{"formula": "SeTeW", "case": "atomically thin sheet", "xc": "DFT-LDA", "remark": "doubtful", "electron affinity [eV]": 3.55}
{"formula": "S4SnZr", "sg": "#10", "xc": "MACE-MPA-0+D3(BJ) (machine-learned potential)", "remark": "without LO-TO splitting", "highest zone-center phonon frequency [cm⁻¹]": 323}
{"formula": "TiNiSi4", "sg": "R-3m", "case": "(11-20) surface, 9.1 Å film", "xc": "DFT (PBEsol)", "work function [eV]": 4.68}
{"formula": "CoMnCTe", "sg": "Pmn21", "case": "As substituting for C, 1 in 8", "xc": "DFT (PBEsol)", "lattice constant a [Å]": 2.995, "lattice constant b [Å]": 6.865, "lattice constant c [Å]": 5.445, "mean distance from the doped site to its 5 nearest neighbours [Å]": 2.418, "change in volume per atom [%]": 2.804}
{"formula": "AsIn6P2Sb3(10-10) surface", "sg": "#157", "case": "13.4 Å thick", "xc": "r2SCAN+D4", "electron affinity [eV]": 4.20}
{"formula": "WCrGe2Si2", "sg": "Amm2", "xc": "vdW-DF-C09", "remark": "doubtful", "density of states within about 0.2 eV of the Fermi level [states/eV per atom]": 0.177}
{"formula": "Ag3NO4", "sg": "#218", "xc": "PBE+D3", "theoretical band gap [eV]": 0.00}
{"formula": "Ba3HfTi2O9", "sg": "P-3m1", "xc": "HSEsol", "theoretical band gap [eV]": 3.53}
{"formula": "Cu2Sb-type AlGeMn(100) surface", "sg": "#129", "case": "5.8 Å thick", "xc": "DFT (PBEsol)", "mean distance to the nearest neighbour [Å]": 2.483, "distance between the film's outermost nuclei [Å]": 4.142, "shortest distance between two atoms [Å]": 2.439}
{"formula": "LuAgSe2", "sg": "P212121", "case": "(001) surface, 20.1 Å film", "xc": "r2SCAN meta-GGA", "surface energy [J/m²]": 0.53}
{"formula": "KLi2NaTe2(110) surface", "sg": "#51", "case": "4.6 Å thick", "xc": "PBE+D3(BJ)", "theoretical smallest direct gap [eV]": 2.088}
{"formula": "L12 Ni3Pt", "sg": "#221", "xc": "DFT (PBE)", "density of states within about 0.4 eV of the Fermi level [states/eV per atom]": 1.517, "spin polarisation near the Fermi level [%]": -55.03, "largest spin moment on one atom [μB]": 0.726}
{"formula": "C2Nb4PS", "sg": "#187", "case": "oxygen incorporated on the carbon sublattice (O_C), +2.4% biaxial strain in the (0001) plane, 1/8 doping", "xc": "RPBE", "remark": "doubtful: it includes the strain energy of another functional's geometry", "substitution energy [eV]": -0.79}
{"formula": "Na2NbO6Ta", "sg": "#148", "xc": "DFT (PBEsol)", "lattice constant a [Å]": 5.498, "lattice constant c [Å]": 13.59, "density [g/cm³]": 5.822, "mean distance to the nearest neighbour [Å]": 2.064, "shortest distance between two atoms [Å]": 1.979}
{"formula": "Ge2MgO6Zn", "sg": "#146", "xc": "DFT (PBE)", "bulk modulus [GPa]": 162}
{"formula": "S3TeW2", "sg": "#31", "xc": "optB88-vdW", "theoretical smallest direct gap [eV]": 1.184}
{"formula": "CuNiCo4S8", "sg": "F-43m", "xc": "MACE-MPA-0 (machine-learned potential)", "formation energy [eV per atom]": -0.43}
{"formula": "YRu2Si2", "sg": "I4/mmm", "case": "Ce substituting for Y, 1 in 5", "xc": "r2SCAN meta-GGA", "lattice constant a [Å]": 4.170, "lattice constant c [Å]": 9.560, "mean distance from the doped site to its 18 nearest neighbours [Å]": 3.228, "change in volume per atom [%]": 0.413}
{"formula": "AlCdIn3MgS8", "sg": "#160", "xc": "PET-OMAD-S (machine-learned potential)", "transverse speed of sound in a polycrystal [km/s]": 2.436, "elastic Debye temperature [K]": 292.6}
{"formula": "Bi2SSb2Se3Te2", "sg": "#6", "case": "atomically thin sheet, 1L", "xc": "PBE+D3", "remark": "doubtful", "hole mass (harmonic mean over directions) [m_e]": 0.653}
{"formula": "Ge5Si3", "sg": "#160", "case": "neutral interstitial germanium (Ge_i), 32-atom supercell", "xc": "DFT (PBEsol)", "largest shift of a host atom [Å]": 1.513}
{"formula": "CoFe3(110) surface", "sg": "#123", "case": "5.9 Å thick", "xc": "PW91", "work function [eV]": 4.60}
{"formula": "LaRhSi3", "sg": "#107", "xc": "r2SCAN meta-GGA", "density of states within about 0.2 eV of the Fermi level [states/eV per atom]": 0.332}
{"formula": "Ag2CuSn", "sg": "Pmn21", "case": "(100) surface, 7.1 Å film", "xc": "r2SCAN meta-GGA", "theoretical band gap [eV]": 0.00}
{"formula": "GeMg2O6Si", "sg": "#146", "xc": "DFT-LDA", "mean electronic relative permittivity": 3.353, "long-wavelength refractive index (mean over directions)": 1.831, "birefringence (extraordinary less ordinary index)": -0.075}
{"formula": "Ga3PAsSb", "sg": "P3m1", "case": "Si substituting for Ga (next to 1 As and 3 P), 1 in 12", "xc": "DFT (PBE)", "remark": "doubtful", "net spin moment of the cell [μB]": 0.331, "largest spin moment on one atom [μB]": 0.035}
{"formula": "In2Mg", "sg": "#12", "xc": "DFT (PBEsol)", "lattice constant a [Å]": 10.29, "lattice constant b [Å]": 4.333, "lattice constant c [Å]": 3.356, "density [g/cm³]": 5.956, "mean distance to the nearest neighbour [Å]": 3.174, "β of the conventional cell [°]": 108.8}
{"formula": "Ga3InS4", "sg": "#156", "case": "bromine incorporated on the sulfur sublattice (Br_S) (site 3 of 4), 1 out of 16", "xc": "SevenNet-l3i5+D3(BJ) (machine-learned potential)", "substitution energy [eV]": -0.27}
{"formula": "YAl7N8", "sg": "Cmmm", "xc": "HSE06 hybrid DFT", "theoretical widest gap near the Fermi level [eV]": 4.505, "theoretical gap between filled and empty levels [eV]": 4.505}
{"formula": "AlN4Sc2Y(11-20) surface", "sg": "#160", "case": "4.8 Å thick", "xc": "DFT-LDA", "ionization potential [eV]": 3.88}
{"formula": "KF", "sg": "Fm-3m", "case": "(110) surface, 3.8 Å film", "xc": "r2SCAN+D3(BJ)-ATM", "theoretical band gap [eV]": 5.63, "expt.": "bulk KF (Fm-3m): band gap = 10.9 eV"}
{"formula": "FeCo2Si6", "sg": "P-3m1", "xc": "DFT (PBEsol)", "formation energy [eV per atom]": -0.52}